Computed values

Ba2SeTe [R-3m, no. 166], at the lattice parameters of Pb2SeTe
functional: HSE06
computed direct band gap: 1.985 eV

TiTaNbIr [F-43m, no. 216]
functional: SevenNet-0 (machine-learned potential)
speed of sound (longitudinal, polycrystalline): 4.569 km s⁻¹
isotropic aggregate VS: 1.361 km s⁻¹
elastic Debye temperature θD: 181.2 K

Ba3Sc2O6 [I4/mmm, no. 139]
functional: PET-MAD-S 1.6 (machine-learned potential)
lowest q = 0 optical phonon frequency ν_opt (minus sign if imaginary): 71.28 cm-1
lattice thermal conductivity at room temperature, averaged over x, y and z: 4.319 W/m·K
basal-plane (⊥ c) lattice thermal conductivity at room temperature: 5.139 W/m·K
lattice contribution to the c-axis thermal conductivity at room temperature: 2.679 W/m·K
mean phonon thermal conductivity κph at room temperature, excluding phonon-isotope scattering: 4.328 W/m·K

BaSrSi [Pnma]
functional: r2SCANh
computed direct band gap: 0.541 eV

RbAgGaF5 [Pmmm, no. 47]
functional: r2SCAN
volumetric mass density: 4.501 g/cm³
avg. NN distance rNN: 2.116 angstrom
lattice constant a: 3.828 angstrom
lattice constant b: 5.531 angstrom
lattice constant c: 6.238 angstrom
Ag-site bond length averaged over the 10 nearest neighbours: 2.735 angstrom

In3PO7 [R3m, no. 160]
functional: PBEsol
remark: doubtful
hole effective mass (harmonic mean over directions): 2.845 m_0

PtTe2 (platinum ditelluride) [P-3m1, no. 164], -0.5% strain applied along the [11-20] axis
functional: HSE06
remark: without LO-TO splitting
highest optical phonon frequency at Γ: 177 cm-1

Al3Ga5Si4O20 [P1, no. 1]
functional: r2SCAN
volumetric mass density: 3.963 g/cm³
avg. NN distance rNN: 1.712 angstrom
lattice constant a: 5.667 angstrom
lattice constant b: 7.928 angstrom
lattice constant c: 8.038 angstrom
average bond length from Al to its 5 closest atoms: 1.884 angstrom

kesterite-type CZTS, +1.2% equibiaxial strain in (001)
functional: PET-OMAD-S (machine-learned potential)
remark: without LO-TO splitting
highest optical phonon frequency at Γ: 329 cm-1
experiment: unstrained Cu2ZnSnS4 (I-4): highest zone-centre phonon 352 cm⁻¹ (single crystal, polarised Raman scattering)

delafossite copper aluminum oxide [R-3m, no. 166], +2% equibiaxial strain in (10-10)
functional: r2SCAN
lowest q = 0 optical phonon frequency ν_opt (minus sign if imaginary): 159.0 cm-1
mean clamped-ion dielectric constant: 5.243
static refractive index n(0) averaged over directions: 2.290
experiment: unstrained CuAlO2 (R-3m): electronic permittivity 5.1 (single crystal, in the basal plane, fit to refractive-index dispersion from interference fringes)

HfO2 (hafnium oxide) [P42/nmc, no. 137], +3% equibiaxial strain in (110)
functional: B1WC
computed Eg: 6.00 eV
experiment: unstrained HfO2 (phase not stated): band gap 5.68 eV

Al3BP3As [Pmm2, no. 25], +1% equibiaxial strain in (001)
functional: MGGAC
computed direct band gap: 1.571 eV

NiBiIn4 [P4/mmm, no. 123]
functional: HSE06
D(E) averaged from about 0.2 eV below to about 0.2 eV above EF: 0.354 states/eV per atom

Co3Ge2 [R-3m, no. 166]
functional: optB88-vdW
magnetization M: 0.22 Bohr magnetons per atom

TiTe3 (titanium tritelluride) [P4/mmm, no. 123]
functional: SCAN
remark: doubtful
average Fermi velocity: 8.298 10⁵ m/s

Au3CuAg2 [C2/m, no. 12]
functional: r2SCAN
enthalpy of formation: -0.04 eV/atom

Ca2GaSbO6 [C2/m, no. 12]
functional: PBEsol
εs: 27.3

La6Zn4AlSi [I4/mmm, no. 139]
functional: SevenNet-l3i5 (machine-learned potential)
bulk elastic modulus: 50 GPa

Ca2Al2Se5 [P-3m1, no. 164], +1.5% equibiaxial strain in (0001)
functional: rVV10
remark: without LO-TO splitting
highest optical phonon frequency at Γ: 437 cm-1

ZnTiF6 (zinc hexafluorotitanate) [Fm-3m, no. 225]
functional: r2SCAN
remark: without LO-TO splitting
highest optical phonon frequency at Γ: 682 cm-1

TaTi2Mo3Al2 [C2, no. 5]
functional: r2SCAN
remark: doubtful
dimensionless electron–phonon coupling λel-ph: 1.157
electron mean free path λ (300 K): 1.270 nm

CaMn2P2 [P21/m]
functional: HSE06
remark: doubtful: it relaxed to a cell whose proportions differ from the given one's by over 8%
magnetization M: 2.00 Bohr magnetons per atom

ZrSnO4 [Cmmm, no. 65], pressure: 8 GPa
functional: PET-OMAD-S (machine-learned potential)
lowest q = 0 optical phonon frequency ν_opt (minus sign if imaginary): -51.99 cm-1

Al2Pt [I4/mcm, no. 140]
functional: PET-OMat-S (machine-learned potential)
enthalpy of formation: -0.71 eV/atom
experiment: Al2Pt (Fm-3m): formation enthalpy -252 kJ/mol (quoted from the de Boer and Pretorius compilations)